Computed values

Calculations on zinc metastannate [No. 155] with PBE0@PBE yield a computed energy band gap of 3.74 eV. Experimentally, ZnSnO3 (R-3) has an optical gap of 3.7 eV (at an unstated temperature, by optical absorption).

Calculations on CuAsF4 [No. 65] (9 GPa) with DFT-PBEsol yield a computed energy band gap of 0.00 eV.

With DFT (LDA), we obtain for tetragonal yttrium oxychloride a computed energy band gap of 4.95 eV.

Calculations on 1T-hafnium disulfide [No. 164] with PBE+D3(BJ) yield a computed energy band gap of 0.86 eV. In the lab, it shows a band gap of 1.96 eV (n-type).

With DFT-PBE, we obtain for Ir4SiGe3 [No. 146] a computed energy band gap of 0.00 eV.

Calculations on LaPO4 [I41/amd] with HSE06@PBE yield a computed energy band gap of 7.87 eV. In the lab, LaPO4 (P21/c) shows a band gap of 8.7 eV.

With HSEsol, we obtain for Gd3CeO4 [No. 38] (5 GPa) a computed energy band gap of 0.00 eV.

With r2SCAN+D3(BJ), we obtain for CuPt-ordered Ga2AsSb [No. 160] ((0001) plane strained biaxially by -2.25%, remaining dimensions unchanged) a computed energy band gap of 0.00 eV. Experimentally, unstrained GaAs0.5Sb0.5 (alloy, F-43m) has a band gap of 0.81 eV.

Calculations on strontium hafnate [No. 160] with DFT (LDA) yield a computed energy band gap of 3.61 eV. Experimentally, SrHfO3 (cubic perovskite, Pm-3m) has a band gap of 6.1 eV.

Calculations on TiW3N2 [No. 44] with DFT (LDA) yield a computed energy band gap of 0.00 eV.

Calculations on a two-dimensional (2D) nanosheet of molybdenum disulfide with hybrid DFT (HSE06) yield a computed energy band gap of 2.15 eV.

Calculations on Sn3GeO4 [No. 8] with HSE06@PBE yield a computed energy band gap of 2.15 eV.

Calculations on KLiO8Br2 [R-3m] (at 5 GPa) with PBE+D3(BJ) yield a computed energy band gap of 2.81 eV.

Calculations on cadmium aluminate [No. 62] with hybrid DFT (HSE06) yield a computed energy band gap of 4.00 eV.

With DFT-PBE, we obtain for Cu2CdGeTe4 [I-42m] (at 4 GPa) a computed energy band gap of 0.00 eV.

Calculations on a two-dimensional (2D) nanosheet of LuNbSe6 with DFT-PBE yield a computed energy band gap of 0.00 eV.

Calculations on GaAl3N4 [No. 6] (+0.75% biaxial strain parallel to (001)) with DFT-PBEsol yield a computed energy band gap of 3.42 eV. In the lab, Al0.75Ga0.25N (alloy, wurtzite, P63mc) shows a band gap of 5.25 eV (film, 300 K, deep-UV photoluminescence).

Calculations on 2H-aluminum phosphide (-1% [1-100] uniaxial strain) with GW (G0W0@PBE) yield a computed energy band gap of 2.62 eV. As measured, unstrained AlP (sphalerite, F-43m) has a band gap of 2.5 eV (298 K).

Calculations on Ga4Al2P3As3 [No. 156] (lattice fixed to that of In4Al2P3As3) with DFT-PBEsol yield a computed energy band gap of 0.00 eV.

With PW91, we obtain for CaPbTi2S6 [No. 123] (lattice fixed to that of SrPbTi2S6) a computed energy band gap of 0.00 eV.

Calculations on a two-dimensional (2D) nanosheet of Ti2Sn2S7Se (uniaxial Δa/a0 = +3.2%, with a the shortest lattice vector) with MS2 yield a computed energy band gap of 0.00 eV.

With HSE06@PBE, we obtain for boron nitride [No. 187] (-1.5% [11-20] uniaxial strain) a computed energy band gap of 5.63 eV. As measured, unstrained BN (P-6m2) has an optical gap of 6.04 eV (deep-UV cryogenic micro-photoluminescence of the exciton).

With DFT-PBE, we obtain for Zr4Si3Ge [No. 10] a computed energy band gap of 0.00 eV.

Calculations on ScInY2O6 [No. 146] (-3% biaxial strain parallel to (10-10)) with LAK yield a computed energy band gap of 4.71 eV.

Calculations on wurtzite aluminum nitride with PBEsol+D3(BJ) yield a computed energy band gap of 4.37 eV. Measurements on it find a band gap of 6.2 eV (2H, direct).

Calculations on GaAlN2 [P3m1] (-1% biaxial strain in the (0001) plane) with HSE06@PBE yield a computed energy band gap of 3.90 eV.

With PBE+D3(BJ), we obtain for NaAg4I5 [No. 12] a computed energy band gap of 1.27 eV.

With GW (G0W0@PBEsol), we obtain for 4H-cadmium iodide [No. 186] a computed energy band gap of 3.28 eV. As measured, it has a band gap of 3.2 eV (an indirect gap, at an unstated temperature, by optical absorption, on a single crystal).

Calculations on MnC2O6 [No. 14] (spin-paired calculation) with DFT (LDA) yield a computed energy band gap of 0.00 eV.

With PBE0, we obtain for Hf2ZrSe6 [No. 164] (+1.2% biaxial strain parallel to (0001)) a computed energy band gap of 1.51 eV.

With DFT-PBE, we obtain for HfNbTi2Si4 [No. 47] (5 GPa) a computed energy band gap of 0.00 eV.

With HSE06@PBE, we obtain for SnWS5 [No. 5] a computed energy band gap of 0.79 eV.